DFT results

With DFT (PBEsol), we obtain for Rb₂TaNbO₆ (space group Fm3̄m) a bulk modulus of 194 GPa. With PET-OMat-S (machine-learned potential), we obtain for PdCo₂Ni (space group P2₁/m) a bulk modulus of 183 GPa. Calculations on Hf4Al2CN (space group P-3m1) with PET-OMat-S (machine-learned potential) yield a bulk modulus of 142 GPa. Calculations on CsNaCd₈Sb₆ (space group Pmmm) with MACE-MPA-0 (machine-learned potential) yield a bulk modulus of 21 GPa. Calculations on rock salt hafnium nitride with DFT (PBEsol) yield a bulk modulus of 292 GPa. When HfN (Fm-3m) is measured, the bulk modulus is 306 GPa (rock salt). Calculations on stishovite (SiO2) (space group P42/mnm) (at 5 GPa) with r2SCAN meta-GGA yield a bulk modulus of 335 GPa. In experiments on SiO2 (rutile type, P42/mnm) at ambient pressure, the bulk modulus is 306 GPa (single crystal, Brillouin scattering). With PET-MAD-S 1.6 (machine-learned potential), we obtain for HfTaV₄ (space group R3̄m) a bulk modulus of 135 GPa. With MACE-MPA-0+D3(BJ) (machine-learned potential), we obtain for In3GaSe3S (space group P3m1) a bulk modulus of 35 GPa.